Computed values

According to PET-OMat-S (machine-learned potential), AgAu₃ (Pm-3m, cubic) (at the lattice parameters of CuAu₃) (remark: without LO-TO splitting) has a highest zone-center phonon of 178 cm-1.
At the PBEsol level, RuSiV (F-43m, cubic) (remark: without LO-TO splitting) shows a highest zone-center phonon of 291 cm-1.
According to PET-OMat-S (machine-learned potential), CaLi₃MnP₃ (R-3, rhombohedral) (remark: without LO-TO splitting) has a highest zone-center phonon of 418 cm-1.
At the r2SCAN level, GeSi₂ (Imm2, orthorhombic) (remark: without LO-TO splitting) shows a highest zone-center phonon of 487 cm-1.
At the PBE level, Ca₂Li₂Mg₂O₅ (P-3m1, trigonal) (remark: without LO-TO splitting) shows a highest zone-center phonon of 632 cm-1.
At the LDA level, MnNi (P-6m2) (remark: not the ground state; doubtful; without LO-TO splitting) shows a highest zone-center phonon of 319 cm-1.
According to MACE-MPA-0 (machine-learned potential), PbTiO3 (Amm2) (remark: without LO-TO splitting) has a highest zone-center phonon of 587 cm-1. Experimentally, PbTiO3 (tetragonal, P4mm) has a highest zone-centre phonon of 794 cm⁻¹ (single crystal, A1(LO3) mode, Raman).
According to r2SCAN+rVV10+SOC, trigonal Te (external pressure of 4 GPa) (remark: without LO-TO splitting) has a highest zone-center phonon of 134 cm-1. Measurements on Te (crystalline tellurium (helical chains), P3121) at ambient pressure find a highest zone-centre phonon of 144 cm⁻¹ (Raman spectroscopy).